{"formula": "Y3Pt2Sn3", "sg": "Cmcm", "xc": "r2SCAN", "volume per atom [Å³/atom]": 23.4}
{"formula": "MgNi₃Si₂", "sg": "P6₃/mmc", "xc": "r2SCAN", "volume per atom [Å³/atom]": 12.2}
{"formula": "C₁₆H₁₃NO₂", "sg": "P1̄", "expt.": "volume = 8.84 Å³/atom (150 K, diffraction)", "xc": "r2SCAN+rVV10", "volume per atom [Å³/atom]": 9.0}
{"formula": "TiS₂I₂", "sg": "C2/m", "xc": "r2SCAN+rVV10", "volume per atom [Å³/atom]": 28.9}
{"formula": "Cs₂CuZnCl₆", "sg": "I4/mmm", "xc": "r2SCAN+U+rVV10", "volume per atom [Å³/atom]": 25.8}
{"formula": "TiCo4In", "sg": "F-43m", "xc": "r2SCAN", "volume per atom [Å³/atom]": 13.2}
{"formula": "Cs₄HCl₂F", "sg": "P2/m", "xc": "r2SCAN+rVV10", "volume per atom [Å³/atom]": 34.3}
{"formula": "Pd₃Cu₂Ga", "sg": "Cmmm", "xc": "r2SCAN", "volume per atom [Å³/atom]": 13.5}
{"formula": "Fr₂PaF₆", "sg": "P3̄m1", "xc": "r2SCAN", "volume per atom [Å³/atom]": 22.3}
{"formula": "C₃H₇O₂N", "sg": "P1̄", "expt.": "volume = 9.91 Å³/atom (diffraction)", "xc": "r2SCAN+rVV10", "volume per atom [Å³/atom]": 8.7}
{"formula": "NbPd₇Sb₂", "sg": "I4/mmm", "xc": "r2SCAN", "volume per atom [Å³/atom]": 17.7}
{"formula": "KCaUBr₆", "sg": "P3̄1c", "xc": "r2SCAN+U", "volume per atom [Å³/atom]": 38.4}